- delafossite CuAlO₂ (R3̄m): PET-OMat-S (machine-learned potential) cell volume per atom 10.2 Å³/atom; vs measured: volume 10.04 Å³/atom (diffraction)
- C1 Ge3 Si4 (Amm2): DFT (PBEsol) DOS within ~0.2 eV of EF 0.135 states/eV per atom
- Pb2SnTiO6 (P4/mmm): DFT (r2SCAN) hole eff. mass (directional harmonic avg.) 0.511 m₀
- Ge1 Pt1 Se1 Te1 (P4/mmm): DFT (PBEsol) average Fermi velocity 9.595 10⁵ m/s
- As1 N1 Pb1 Zr1 (P3m1), fixed PbVNAs cell: rev-vdW-DF2 mean distance to the closest neighbouring atom 2.272 Å, mean bond length between the Zr site and its 3 nearest neighbours 2.009 Å
- NbVO5 (Cm), +4.5% shear strain between [010] and [100]: PBE+U me* 1.47 m₀
- ZnPb (Pm-3m): PET-OMAD-S (machine-learned potential) compression modulus 45 GPa
- Al6 Co1 Cu1 (P6̄m2), at a pressure of 2.5 GPa: DFT (PBE) (remark: doubtful) DOS within ~0.2 eV of EF 0.374 states/eV per atom
- Mo3 Re1 S6 Se2 (P3m1), (0001) in-plane biaxial strain of +1.5%: PBE+D3(BJ) lattice strain Δd/d0 of the (0001) planes -0.845 %
- Co6 Mo1 Nb1 (P6̄m2): DFT (PBEsol) magnetic moment 0.14 Bohr magnetons per atom
- Al2 Ga1 In3 P6 (P3m1), strained +3.38% in shear between [112̄0] and [0001]: DFT (PBEsol) hole eff. mass (directional harmonic avg.) 0.294 m₀, E_strained − E_unstrained 2.728 meV atom⁻¹, shear stress 1.135 GPa
- HfO2 (Pca21): rSCAN me* 2.00 m₀
- Al5 As2 Sb3 (I4̄m2): PBE+D3(BJ) compression modulus 60 GPa
- F4 Ga1 Rb1 (I4̄m2): revPBE hole eff. mass (directional harmonic avg.) 5.207 m₀
- Co1 Ir1 Ni2 Si4 (Pm), (001) in-plane biaxial strain of -3%: DFT (r2SCAN) DOS within ~0.2 eV of EF 0.326 states/eV per atom
- F2 H1 Na1 (R3̄m), -2.4% uniaxial deformation along [0001]: PBE+D3(BJ) (remark: doubtful; without LO-TO splitting) highest-frequency Γ mode without LO–TO splitting 1684 cm-1; vs measured: unstrained F2 H1 Na1 (R-3m): highest zone-centre phonon 1500 cm⁻¹ (A2u, HF2 asymmetric stretch, broad band, vibrational and neutron spectroscopy)
- Ga1 Se1, atomically thin sheet: HSE06+D3(BJ) theoretical Eg 2.68 eV
- Al2 Ga1 Sc1 Se6 (R3): DFT (PBEsol) me* 0.36 m₀
- rutile-type ZrO₂ (P4₂/mnm): GW (G₀W₀@PBE) theoretical minimum vertical band gap 5.198 eV; vs measured: ZrO2 (monoclinic, P21/c): smallest direct gap 5.3 eV (electron energy loss spectroscopy)
- YNbO4 (Cmmm): DFT (PBEsol) hole eff. mass (directional harmonic avg.) 2.257 m₀
- Ge1 Si2 (Imm2), (001)-plane biaxial strain: +1.6%, cell clamped out of plane: DFT (PBEsol) theoretical minimum vertical band gap 0.945 eV
- Cu1 Mg1 O4 Zn2 (Cm): MACE-MPA-0 (machine-learned potential) compression modulus 121 GPa
- Cd1 Cl2, atomically thin sheet, ε_biax = -0.8% in plane: DFT (PBEsol) (remark: without LO-TO splitting) highest-frequency Γ mode without LO–TO splitting 240 cm-1
- Pb1 Se2 Sn1 (R3̄m): DFT (PBE) ρ 6.979 g cm⁻³, mean distance to the closest neighbouring atom 3.049 Å, lattice parameter along the a axis 4.333 Å, length of lattice vector c 21.24 Å, mean bond length between the Se site and its 6 nearest neighbours 3.065 Å